First-principles data

alpha-BeI2 (space group Ibam) was studied in LDA, where its volume equals 31 Å^3/atom. Measurements on BeI2 (Ibam) find a volume of 34.29 Å³/atom (diffraction).
Within PET-MAD-S 1.6 (machine-learned potential), rhombohedral HfMoCN (space group R3m) is found to have a ΔHf of -0.9 eV atom⁻¹.
Within HSE06@PBE, monoclinic CdZn₃Se₃Te (space group Cm) (-3.6% axial strain in the [010] direction) is found to have a theoretical minimum direct band gap of 0.971 eV.
hexagonal AlBNAs (space group P6̄m2) was studied in PBE+D3, where its softest optical mode frequency at q = 0 (negative if unstable) equals -115.2 cm⁻¹.
BaTiO3 (space group Amm2) was studied in rigid-ion Morse (force field) (remark: doubtful; without LO-TO splitting), where its top zone-centre optical mode equals 643 cm⁻¹. Experimentally, it has a highest zone-centre phonon of 532 cm⁻¹ (Raman scattering).
tetragonal MgAg₂GeTe₄ (space group I4̄) (under biaxial strain of -2.4% in the (001) plane) was studied in HSE06@PBE (remark: doubtful: the step to a band edge, which was taken from another method's bands, may not hold here), where its theoretical electronic band gap equals 0.9 eV.
Within CHGNet 0.3.0 (machine-learned potential), tetragonal Ba₃ZrTi₂O₉ (space group P4mm) (under biaxial strain of -2.4% in the (001) plane) is found to have an elastic strain energy of 7.294 meV/atom and a mean in-plane stress σ∥ (positive = tensile) of -3.042 GPa.
trigonal CaMn₂Te₃ (space group P3̄m1) was studied in PBE+D2 (remark: not the ground state), where its DOS within ~0.2 eV of EF equals 0.348 states/eV per atom, its spin polarization P close to the Fermi level equals 17.08 % and its maximum atom-resolved spin moment equals 4.278 μ_B.
rhombohedral NbAg (space group R3̄m) was studied in PBEsol, where its volume equals 17 Å^3/atom.
alpha-NaOH (space group Cmcm) (started as P21/m) was studied in r2SCAN, where its ΔHf equals -1.5 eV atom⁻¹. In the lab, it shows a formation enthalpy of -427 kJ/mol (298 K).
marcasite FeS₂ (space group Pnnm) (+0.8% axial strain in the [001] direction) was studied in GW (G0W0@PBE), where its theoretical minimum direct band gap equals 1.078 eV.
cassiterite (SnO₂) ((001) in-plane biaxial strain of +1.5%, no out-of-plane cell relaxation) was studied in LDA (remark: without LO-TO splitting), where its top zone-centre optical mode equals 709 cm⁻¹. When unstrained SnO2 (P42/mnm) is measured, the highest zone-centre phonon is 781 cm⁻¹ (Raman).
tetragonal Sr₂ScTaO₆ (space group P4/mmm) (constrained to the Sr₂AlTaO₆ lattice) was studied in PBEsol, where its theoretical minimum direct band gap equals 1.103 eV.
SnC (space group P63mc) (at 8 GPa) was studied in PBE+rVV10L, where its theoretical minimum direct band gap equals 1.158 eV.
Within WC, tetragonal MgCdTe₂ (space group I4̄2d) is found to have a theoretical minimum direct band gap of 1.577 eV.
Within LDA, WC-type VN (space group P-6m2) (remark: doubtful) is found to have a DOS within ~0.2 eV of EF of 0.161 states/eV per atom.